{"compound": "GaInSSe", "space_group": "#160", "method": "PBEsol+D3(BJ)", "formation energy [eV/atom]": -0.52}
{"compound": "NbTaSb2", "space_group": "#44", "method": "DFT-PBE", "remark": "doubtful: it includes the strain energy of another functional's geometry", "formation energy [eV/atom]": -0.05}
{"compound": "Ge3C", "space_group": "#187", "method": "DFT-PBEsol", "formation energy [eV/atom]": 0.58}
{"compound": "NiPO3", "space_group": "C2/m", "system": "sheet, 1 layer", "method": "rev-vdW-DF2", "remark": "not the ground state", "formation energy [eV/atom]": -1.37}
{"compound": "MoNbSe4", "space_group": "#8", "system": "sheet, 1 layer", "method": "vdW-DF-cx", "formation energy [eV/atom]": -0.68}
{"compound": "Al2GaAsP2", "space_group": "#44", "method": "DFT-PBE", "formation energy [eV/atom]": -0.52}
{"compound": "Cu3Sc", "space_group": "#139", "method": "DFT (LDA)", "remark": "doubtful: it includes the strain energy of another functional's geometry", "formation energy [eV/atom]": -0.16}
{"compound": "ε-dititanium nitride", "space_group": "#136", "method": "optB86b-vdW", "remark": "doubtful: it includes the strain energy of another functional's geometry", "formation energy [eV/atom]": -1.46, "expt.": "formation enthalpy -397.4 kJ/mol, or -1.373 eV/atom (handbook value quoted as experimental)"}
{"compound": "Pt4SeS7", "space_group": "P3m1", "method": "PBE+D3(BJ)", "formation energy [eV/atom]": -0.45}
{"compound": "Ni2Co3Si10", "space_group": "#12", "method": "DFT (LDA)", "remark": "doubtful: it includes the strain energy of another functional's geometry", "formation energy [eV/atom]": -0.48}
{"compound": "AlHf3C", "space_group": "#63", "method": "PET-OMAD-S (machine-learned potential)", "formation energy [eV/atom]": -0.64}
{"compound": "ZnCd2S3", "space_group": "#5", "method": "PET-MAD-S 1.6+D3(BJ) (machine-learned potential)", "formation energy [eV/atom]": -0.92}
{"compound": "GaAlO3", "space_group": "Cm", "method": "r2SCAN+D3(BJ)", "remark": "doubtful: it includes the strain energy of another functional's geometry", "formation energy [eV/atom]": -2.75}
{"compound": "InAgKCsCl6", "space_group": "#216", "method": "DFT (LDA)", "formation energy [eV/atom]": -1.75}
{"compound": "BiCdS2Br", "space_group": "#12", "method": "MACE-MPA-0+D3(BJ) (machine-learned potential)", "formation energy [eV/atom]": -0.76}
{"compound": "In2SeS", "space_group": "#186", "method": "PBE+D3(BJ)", "formation energy [eV/atom]": -0.52}
{"compound": "RbCsCl2", "space_group": "#123", "method": "DFT (r2SCAN)", "remark": "doubtful: it includes the strain energy of another functional's geometry", "formation energy [eV/atom]": -2.20}
{"compound": "W3NbS8", "space_group": "#8", "method": "r2SCAN+D3(BJ)", "formation energy [eV/atom]": -1.05}
{"compound": "Cd4S3Se", "space_group": "#8", "method": "DFT-PBEsol", "formation energy [eV/atom]": -0.60}
{"compound": "BiIn7", "space_group": "#187", "method": "MACE-MPA-0 (machine-learned potential)", "formation energy [eV/atom]": 0.01}
{"compound": "HfSnS2Se2", "space_group": "Pm", "method": "DFT (LDA)", "remark": "doubtful: it includes the strain energy of another functional's geometry", "formation energy [eV/atom]": -0.96}
{"compound": "thorite (thorium orthosilicate)", "method": "DFT (r2SCAN)", "formation energy [eV/atom]": -3.63, "expt.": "formation enthalpy -2144 kJ/mol, or -3.703 eV/atom (powder, 298 K, oxide melt solution calorimetry)"}
{"compound": "Al2GaAs3", "space_group": "Imm2", "method": "SCAN", "remark": "doubtful: it includes the strain energy of another functional's geometry", "formation energy [eV/atom]": -0.53}
{"compound": "Zr7HfSi8", "space_group": "#5", "method": "PET-OMat-S (machine-learned potential)", "formation energy [eV/atom]": -0.92}
{"compound": "Sn2NaAs2", "space_group": "#166", "method": "DFT-PBE", "formation energy [eV/atom]": -0.26}
{"compound": "t-zirconium oxide", "method": "PW91", "remark": "doubtful: it includes the strain energy of another functional's geometry", "formation energy [eV/atom]": -3.50, "expt.": "ZrO2 (monoclinic, P21/c): formation enthalpy -258.5 kcal/mol, or -3.737 eV/atom (298 K)"}
{"compound": "Ag5Sr", "space_group": "#191", "method": "DFT-PBEsol", "formation energy [eV/atom]": -0.19}
{"compound": "Ru3Ni", "space_group": "#221", "method": "DFT-PBEsol", "formation energy [eV/atom]": 0.19}
{"compound": "In3GaSbBi3", "space_group": "Pmm2", "method": "r2SCAN+D3(BJ)", "remark": "doubtful: it includes the strain energy of another functional's geometry", "formation energy [eV/atom]": 0.03}
{"compound": "CrSBr", "space_group": "Pmmn", "system": "sheet, 1 layer", "method": "PET-OMat-S (machine-learned potential)", "remark": "doubtful: it includes the strain energy of another functional's geometry", "formation energy [eV/atom]": -0.84}
{"compound": "Al3Co", "space_group": "Pm-3m", "method": "MS2", "remark": "doubtful: it includes the strain energy of another functional's geometry", "formation energy [eV/atom]": -0.20, "expt.": "Al3Co (phase not stated): formation enthalpy -36.4 kcal/mol (298 K)"}
{"compound": "SnZr3Ba4P4Cl4", "system": "sheet", "method": "DFT-PBEsol", "formation energy [eV/atom]": -1.07}